First-principles data

r2SCAN+D3 predicts that C15 Ir₂Gd has a volume of 18 Å³ per atom. In experiments on it, the volume is 17.93 Å³/atom (diffraction).
r2SCANh gives C (Fd-3m) (on the r2SCAN structure) a computed direct band gap of 6.67 eV. In the lab, it shows a smallest direct gap of 7.12 eV (diamond, single crystal, 133 K, reflectance).
DFT (r2SCAN) predicts that Co₃O₄ (Fd-3m) has a m_spin(Co) of 2.34 μB. As measured, it has an ordered moment of 3.4 μB (spinel, for Co, neutron diffraction).
optB86b-vdW gives β-NaFeO2-type GaLiSe₂ a cell parameter a of 6.901 Å, a lattice parameter b of 8.261 Å and a c-axis length of 6.610 Å. In experiments on GaLiSe2 (Pna21), a = 6.832, b = 8.237, c = 6.535 Å (diffraction, on the paper's own axes).
r2SCAN+D3 gives CsNO₃ (P3₁) a formation energy from the elements of -1.1 eV per atom. Experimentally, CsNO3 (P31) has a formation enthalpy of -121.14 kcal/mol (298 K).
PBE0 predicts that bixbyite-type Tm₂S₃ has a formation energy from the elements of -2.3 eV per atom.
vdW-DF-cx gives PbFCl-type SrClF an elastic constant C33 of 77.8 GPa, an elastic constant C44 of 29.2 GPa and an elastic constant C66 of 32.4 GPa. Measurements on it find a C33 of 76.8 GPa (ultrasonic and Brillouin scattering), a C44 of 28.7 GPa (ultrasonic and Brillouin scattering) and a C66 of 31.5 GPa (ultrasonic and Brillouin scattering).
revPBE predicts that K2SO4 (Pnma) has a volume of 18 Å³ per atom. Experiment gives K2SO4 (Pnma) a volume of 15.22 Å³/atom (100 K, diffraction).
SCAN predicts that delta-PbCsI₃ (Pnma) has a cell parameter a of 10.592 Å, a lattice parameter b of 4.829 Å and a c-axis length of 17.932 Å. Experimentally, it has a = 10.434, b = 4.79, c = 17.761 Å (293 K, diffraction, on the paper's own axes).
vdW-DF3-opt2 predicts that olivine-type Cd₂GeO₄ (Pnma) has a formation energy from the elements of -1.5 eV per atom.
AM05 gives tetragonal CuKF₃ (I4/mcm) a volume of 14 Å³ per atom. In experiments on CuKF3 (I4/mcm), the volume is 13.49 Å³/atom (diffraction).
r2SCAN+rVV10 gives ZrCuRbS₃ (Cmcm) a computed direct band gap of 0.82 eV. Experimentally, ZrCuRbS3 (Cmcm) has a band gap of 1.44 eV (diffuse reflectance).
an optimally tuned hybrid with spin-orbit coupling predicts that wolframite-type WMgO₄ (on the r2SCAN structure) has a computed direct band gap of 5.60 eV. Measurements on WMgO4 (P2/c) find an optical gap of 4.17 eV (at an unstated temperature, by ultraviolet–visible spectroscopy, on a sample made by solid-state reaction).
optB86b-vdW gives D022 VAl3 (I4/mmm) a formation energy from the elements of -0.3 eV per atom. In the lab, it shows a formation enthalpy of -111 kJ/mol (at 298 K, by calorimetry).
rVV10 predicts that In₂SrAs₂ (P6₃/mmc) has an elastic constant C33 of 79.3 GPa, an elastic constant C44 of 24.4 GPa and an elastic constant C66 of 28.7 GPa.
G₀W₀@r2SCAN predicts that rocksalt LiBr (on the r2SCAN structure) has a computed direct band gap of 7.77 eV. In experiments on LiBr (Fm-3m), the band gap is 7.6 eV.